First-principles data

LC-ωPBE gives LiSr2AgP2 [P-6m2] (on the lattice of LiBa2AgP2) a theoretical lowest direct bandgap of 5.310 eV. As measured, Ne (Fm-3m) has a band gap of 21.7 eV (exciton series limit in absorption and reflection). RS-DDH+SOC gives Ne [#229] a theoretical lowest direct bandgap of 21.14 eV. r²SCAN0+SOC gives ZrAu3NaSe2S2 [#35] (at the lattice parameters of NaAg3ZrSe2S2) a theoretical lowest direct bandgap of 1.873 eV and a median energy of optical excitations of 5.858 eV. DSH gives C6H2Cl2O4 [#14] (under 6 GPa pressure) a theoretical lowest direct bandgap of 2.472 eV. hybrid DFT (HSE06) gives Ga2Ca2O5 [#46] (uniaxial ε_[010] = +2.4%, ε⊥ = 0) a theoretical lowest direct bandgap of 3.694 eV and a median energy of optical excitations of 10.66 eV. GW (G0W0@HSE06) gives BaCdAsF [P4/nmm] (+1.5% uniaxial strain along [001], other dimensions held) a theoretical lowest direct bandgap of 1.995 eV. PBE0 predicts that ordered Rb0.5Na2.5As [#71] ((010) plane strained biaxially by -1%) has a theoretical lowest direct bandgap of 0.898 eV. When TaBiBa2O6 (R-3) is measured, the band gap is 3.2 eV (film, 40 nm, optical absorption). CAM-B3LYP gives monoclinic TaBiBa2O6 a theoretical lowest direct bandgap of 6.508 eV and a median energy of optical excitations of 11.54 eV. Experiment gives TaLiO3 (R3c) a smallest direct gap of 4.9 eV (298 K). hybrid DFT (HSE06) gives TaLiO3 [#62] a theoretical lowest direct bandgap of 4.158 eV. DFT (r2SCAN) gives Al5InN6 [#156] a theoretical lowest direct bandgap of 1.860 eV. AM05 gives Hf3Si3N8 [C2] (+1% biaxial strain in the (001) plane) a theoretical lowest direct bandgap of 1.843 eV. HSEsol gives BiLuMg2O6 [#146] a theoretical lowest direct bandgap of 3.634 eV.